DFT results

When La<sub>2</sub>NiO<sub>6</sub>Ti in R-3 is calculated with DFT-PBEsol (remark: not the ground state), the magnetic moment is 0.2 μB per atom.
We ran TASK on the RbSbSr (100) surface in P4/nmm (film 11.2 angstroms in thickness) and found that its ionization energy is 2.7 eV.
We ran DFT-PBEsol on a neutral germanium antisite on the tin site in ordered Sn<sub>0.125</sub>Ge<sub>0.125</sub>Si<sub>0.75</sub> in P3m1 (supercell size: 32 atoms, reference: pure elements) and found that its formation energy is -0.5 eV.
We ran DD-r2SCANH on BrPZn<sub>2</sub> in I-42d and found that its theoretical widest gap near the Fermi level is 3.338 eV and its theoretical gap between filled and empty levels is 3.338 eV.
When the Cs<sub>2</sub>F<sub>6</sub>Fe (11-20) surface in P-3m1 (film 6.1 angstroms in thickness) is calculated with DFT-r2SCAN, the surface energy is 0.2 J/m².
When a neutral sulfur antisite on the silver site in AgGa<sub>2</sub>NaS<sub>4</sub> in I-4 (32 atoms/cell) is calculated with WC, the theoretical widest gap near the Fermi level is 0.982 eV and the theoretical gap between filled and empty levels is 0.365 eV.
We ran DFT-PBEsol on the F<sub>5</sub>NiY (100) surface in C2/c (film 8.1 angstroms in thickness) (remark: not the ground state) and found that its magnetic moment is 0.3 μB per atom.
When a tellurium substitutional on antimony in InSb in P3m1 (1 of 18 replaced) is calculated with DFT-HSE06, the theoretical widest gap near the Fermi level is 0.219 eV and the theoretical gap between filled and empty levels is 0.000 eV. Measurements on undoped InSb (zinc blende, F-43m) find a band gap of 0.24 eV.
We ran DFT-r2SCAN on a silicon substitutional on indium (site 7 of 7) in As<sub>4</sub>In<sub>7</sub>P<sub>2</sub>Sb in Cm (1 of 21 replaced) (remark: doubtful) and found that its substitution energy is 1.4 eV.
We ran DFT-PBEsol on the (001) surface of Mg5Ga2 in C2/c (9.1 Å film) and found that its mean distance to the nearest neighbour is 2.767 Å, its distance between the film's outermost nuclei is 7.586 Å and its shortest distance between two atoms is 2.694 Å.
When stannite Cu<sub>2</sub>GeHgS<sub>4</sub> is calculated with r2SCANh, the theoretical widest gap near the Fermi level is 0.925 eV and the theoretical gap between filled and empty levels is 0.925 eV. In the lab, Cu2GeHgS4 (high-temperature orthorhombic, Pmn21) shows a band gap of 1.6 eV.
When the Ir<sub>5</sub>Mo (100) surface in C2/m (film 12.2 angstroms in thickness) is calculated with DFT-r2SCAN, the theoretical band gap is 0.0 eV.
When the (10-10) surface of Mg4NiAu2 in R-3m (6.4 Å film) is calculated with DFT-PBEsol, the density of states within about 0.2 eV of the Fermi level is 0.444 states/eV per atom.
We ran DFT-PBEsol on a neutral In-on-Nb antisite in a sheet of InNbO3 (30-atom cell) and found that its net spin moment of the cell is 2 μB.
We ran PET-OMat-S (machine-learned potential) on Ba2AgCu in R3m (remark: without LO-TO splitting) and found that its highest zone-center phonon is 138 cm⁻¹.
When ordered Mo<sub>1.5</sub>W<sub>1.5</sub>Si in R32 is calculated with DFT-HSE06, the theoretical band gap is 0.0 eV.
We ran DFT-PBEsol on Ag<sub>2</sub>AlInSc<sub>4</sub> in R-3m and found that its density of states within about 0.4 eV of the Fermi level is 0.862 states/eV per atom.
We ran DFT-r2SCAN on InMo<sub>3</sub>S<sub>3</sub> in P6<sub>3</sub>/m and found that its theoretical band gap is 0.0 eV.
When Co2Pd6Ni in Fmmm is calculated with DFT (LDA), the magnetic moment is 0.7 μB per atom.
We ran DFT-r2SCAN on the (11-20) surface of PtPd5 in P-6m2 (5.4 Å film) and found that its work function is 5.1 eV.
We ran DFT-r2SCAN on a barium substitutional on cesium in AuCs<sub>2</sub>H<sub>5</sub> in I4mm (1 of 8 replaced) (remark: doubtful: the moment doesn't fit the electron count, so bands are partly filled on this k-mesh) and found that its net spin moment of the cell is 0.549 μB and its largest spin moment on one atom is 0.033 μB.
When a neutral aluminum vacancy (5-fold site) in Al<sub>3</sub>GaLa<sub>2</sub>Zn<sub>4</sub> in P-4m2 (30 atoms/cell) is calculated with DFT-r2SCAN, the mean outward shift of the defect site's first shell of neighbours is -0.205 Å and the largest shift of a host atom is 0.256 Å.
When BaO<sub>9</sub>PbSr<sub>2</sub>Zr<sub>2</sub> in P3m1 is calculated with MACE-MPA-0 (machine-learned potential), the highest zone-centre vibration of the computed cell is 749.6 cm⁻¹.
When a rhenium substitutional on platinum in tetragonal PtS (1 of 16 replaced) is calculated with mTASK (remark: doubtful: the cell's symmetry or starting geometry may have kept it from a lower structure), the net spin moment of the cell is 3.006 μB and the largest spin moment on one atom is 2.597 μB.